According to r2SCAN+rVV10, Hf3Cu [P4/mmm, no. 123] has a cell volume per atom of 19.2 Å^3/atom.

According to DFT-r2SCAN, RaN2 [C2/c, no. 15] has a cell volume per atom of 20.2 Å^3/atom.

At the MACE-MPA-0 (machine-learned potential) level, YScAg4 [Cmmm, no. 65] shows a cell volume per atom of 20.5 Å^3/atom.

At the DFT-r2SCAN level, Mo2C [Pnnm, no. 58] shows a cell volume per atom of 12.4 Å^3/atom.

According to DFT-PBEsol, Sb2NiCS2 [Cm] has a cell volume per atom of 18.1 Å^3/atom.

At the DFT-r2SCAN level, Ti2BN [Cmcm, no. 63] shows a cell volume per atom of 10.1 Å^3/atom.

According to HISS, Yb2Ni4As3P [Amm2] has a cell volume per atom of 15.3 Å^3/atom.

At the DFT-PBEsol level, Ta3W2Mo3 [Immm] shows a cell volume per atom of 16.2 Å^3/atom.

According to DFT-r2SCAN, CaRhSb2 [P4/nmm, no. 129] has a cell volume per atom of 24.2 Å^3/atom.

According to rVV10, HfTiZr2Se2Te6 [P1, no. 1] has a cell volume per atom of 29.3 Å^3/atom.

At the Stillinger-Weber (force field) level, HgZnSSe [P222_1, no. 17] shows a cell volume per atom of 23.9 Å^3/atom.

At the PET-MAD-S 1.6 (machine-learned potential) level, Ga5Al2N5As2 [Cm, no. 8] shows a cell volume per atom of 13.7 Å^3/atom.

According to SevenNet-l3i5 (machine-learned potential), MgScNO [P4/mmm, no. 123] has a cell volume per atom of 10.7 Å^3/atom.

At the MACE-MPA-0 (machine-learned potential) level, Ti2Ni5Pd [I4/mmm, no. 139] shows a cell volume per atom of 12.4 Å^3/atom.

According to PET-OMat-S+D3(BJ) (machine-learned potential), In2AsPS4Se4 [C2] has a cell volume per atom of 25.9 Å^3/atom.

At the DFT-PBEsol level, tetragonal MoO2 shows a cell volume per atom of 11.3 Å^3/atom. When MoO2 (P42/mnm) is measured, the volume is 11.02 Å³/atom (diffraction).

At the DFT-HSE06 level, CuAg2InTiSe4 [P-42m, no. 111] shows a cell volume per atom of 27.4 Å^3/atom.

At the DFT-r2SCAN level, GaAl3Sb2As2 [Amm2, no. 38] shows a cell volume per atom of 26.0 Å^3/atom.

At the MS1 level, Sr2SO5 [C2] shows a cell volume per atom of 15.9 Å^3/atom.

According to DFT-r2SCAN, CrCo [Pmma, no. 51] has a cell volume per atom of 10.5 Å^3/atom.

According to mBEEF, Zn4Se5O3 [P-43m] has a cell volume per atom of 16.9 Å^3/atom.

According to DFT-PBEsol, Li2Cu6ZrTiTe8 [F-43m, no. 216] has a cell volume per atom of 24.7 Å^3/atom.

At the WC level, LiCa2Y3S6 [C2/m, no. 12] shows a cell volume per atom of 20.7 Å^3/atom.

At the DFT-r2SCAN level, Nb3Ru [Cmcm, no. 63] shows a cell volume per atom of 16.7 Å^3/atom.